DFT results

CdO5Zn4 in I-4m2, tetragonal | r²SCAN | me* 0.14 m_0
AuBiKRb in P21/m, monoclinic | r²SCAN | calculated density 5.876 g/cm^3 | ⟨dNN⟩ 3.160 Å | a-axis length 6.465 Å | unit-cell parameter b 6.890 Å | c-axis length 7.102 Å | cell angle beta (conventional cell) 108.6 degrees
As2SSc3 in P-3m1, trigonal | HSE12 | near-Fermi-level density of states (DOS, window half-width ≈ 0.2 eV) 0.228 states/eV per atom | Voigt–Reuss–Hill shear modulus 67.10 GPa | Young's modulus E in the Hill approximation 163.4 GPa | C11 181.9 GPa | C12 48.69 GPa | C13 60.20 GPa
ZrTaAg in P4/nmm | MS2 | formation energy from the elements -0.07 eV atom⁻¹
GeHfP4Sn2 in Cm, monoclinic | r2SCAN+D3(BJ) (remark: doubtful) | harmonic average of the effective mass of holes over crystal directions 0.728 m_0
O6V2Zn in Amm2, orthorhombic, (001)-plane biaxial strain: -1% | r²SCAN | static εr 12.6; vs experimental value: unstrained O6V2Zn (C2/m): static permittivity 14.6 (polycrystal, microwave dielectric measurement)
Br2ClHRb4 in P2/m, monoclinic | MACE-MPA-0 (machine-learned potential) | Voigt–Reuss–Hill shear modulus 7.24 GPa | Young's modulus E in the Hill approximation 18.72 GPa | Poisson's ratio (Voigt–Reuss–Hill average) 0.292 | aggregate compressional wave velocity VP 2.861 km/s | aggregate shear-wave velocity VS 1.551 km/s | Debye temperature from elastic constants 154.5 K
B2BaMgO5 in C2, monoclinic, (100)-plane biaxial strain: +1% | HSE06 | first-shell Ba bond distance (max.) 3.118 Å | ε⊥ (normal to the (100) plane) -0.718 %
LiNa5O6 in Cm, monoclinic | MACE-MPA-0 (machine-learned potential) | formation energy from the elements -1.22 eV atom⁻¹
GeNbPd in P63/mmc, hexagonal | SevenNet-0 (machine-learned potential) | lowest zone-center optical phonon frequency (negative if imaginary) 89.62 cm⁻¹
MgLa2HfO6 in R-3, on the lattice of MgLa2GeO6 | r²SCAN (remark: doubtful: two programs disagree under PBEsol) | static εr 27.7
A15 Mo | r²SCAN | near-Fermi-level density of states (DOS, window half-width ≈ 0.2 eV) 0.515 states/eV per atom | Voigt–Reuss–Hill shear modulus 101.4 GPa | Young's modulus E in the Hill approximation 270.1 GPa | C11 507.1 GPa | C12 147.9 GPa | C44 67.78 GPa; vs experimental value: Mo (Im-3m): shear modulus 126 GPa (polycrystal, 293 K), Young's modulus 317 GPa (polycrystal, as-rolled)
BeLi2SiTe4 in I-4, tetragonal | PET-OMat-S (machine-learned potential) | C44 22.64 GPa | Poisson's ratio (Voigt–Reuss–Hill average) 0.289 | aggregate compressional wave velocity VP 3.473 km/s | aggregate shear-wave velocity VS 1.892 km/s | Debye temperature from elastic constants 207.2 K
InBN2 in P-4m2 | PET-MAD-S 1.6 (machine-learned potential) | lowest zone-center optical phonon frequency (negative if imaginary) 244.2 cm⁻¹ | average κL at 300 K 30.03 W/(m K) | lattice contribution to the thermal conductivity normal to the c axis at 300 K 31.33 W/(m K) | lattice thermal conductivity in the c direction at 300 K 27.44 W/(m K) | average κL at 300 K (isotopically pure) 30.22 W/(m K)
AlAsNi in F-43m, cubic | HSE06 | bulk modulus K 132 GPa
Al2InRe in I4/mmm, tetragonal, keeping the MnInAl2 lattice | SevenNet-0 (machine-learned potential) (remark: without LO-TO splitting) | highest optical phonon frequency at Γ 229 cm⁻¹
Al3PSb2 in I-4m2, tetragonal, (110)-plane biaxial strain: +0.5% | PET-OMAD-S+D3(BJ) (machine-learned potential) | average κL at 300 K 21.20 W/(m K) | lattice contribution to the thermal conductivity normal to the c axis at 300 K 23.69 W/(m K) | average κL at 300 K (isotopically pure) 21.45 W/(m K)
tetragonal BaO2 | GGA-PBEsol | formation energy from the elements -2.03 eV atom⁻¹; vs experimental value: formation enthalpy -151.89 kcal/mol, or -2.1955 eV/atom (298 K)
Sr2ScAlO6 in Fm-3m | MACE-MPA-0 (machine-learned potential) | Voigt–Reuss–Hill shear modulus 47.30 GPa | Young's modulus E in the Hill approximation 127.1 GPa | C11 228.6 GPa | C12 88.49 GPa | C44 36.19 GPa | Poisson's ratio (Voigt–Reuss–Hill average) 0.343
CGeSi8 in R3m, rhombohedral, (10-10)-plane biaxial strain: +1% | GFN1-xTB (tight binding) | volume per atom 20.1 Å³ per atom
RuSi in Pnma | MACE-MPA-0 (machine-learned potential) | formation energy from the elements -0.60 eV atom⁻¹; vs experimental value: RuSi (phase not stated): formation enthalpy -15.9 kcal/mol (298 K)
Ba2NaO3 in Immm, orthorhombic | HSE06 | computed bandgap energy 0.00 eV
Br2O2Sr2Zn in C2/m, monoclinic | GGA-PBEsol (remark: without LO-TO splitting) | highest optical phonon frequency at Γ 687 cm⁻¹
AuLaSe2 in Pnnm, orthorhombic | optB88-vdW | computed bandgap energy 1.57 eV
Cd3Se2Te2Zn in Amm2, orthorhombic | HSE06 | computed bandgap energy 1.35 eV
MnSbO2I in P21/m, on the lattice of CdSbO2I | GGA-PBEsol (remark: without LO-TO splitting) | highest optical phonon frequency at Γ 495 cm⁻¹
B4Ta2TiZr in Pmm2, orthorhombic | PET-MAD-S 1.6 (machine-learned potential) | lowest zone-center optical phonon frequency (negative if imaginary) 118.3 cm⁻¹
InIrZnZr in F-43m, cubic, ε_[110] = +2%, uniaxial | r²SCAN | lowest zone-center optical phonon frequency (negative if imaginary) 95.59 cm⁻¹
Al3As2InP2 in Amm2, orthorhombic | r²SCAN | volume per atom 22.9 Å³ per atom
TiNiSi4 in R-3m | PET-OMat-S (machine-learned potential) | Voigt–Reuss–Hill shear modulus 63.91 GPa | Young's modulus E in the Hill approximation 163.1 GPa | C11 188.5 GPa | C12 94.86 GPa | C13 72.72 GPa | C33 235.9 GPa
Br2ClInSr in P21/m, monoclinic, (001)-plane biaxial strain: -1.2% | HSE12s | computed bandgap energy 3.52 eV
Al6Hf2Ru3Ti in Imm2, orthorhombic | r²SCAN | volume per atom 15.2 Å³ per atom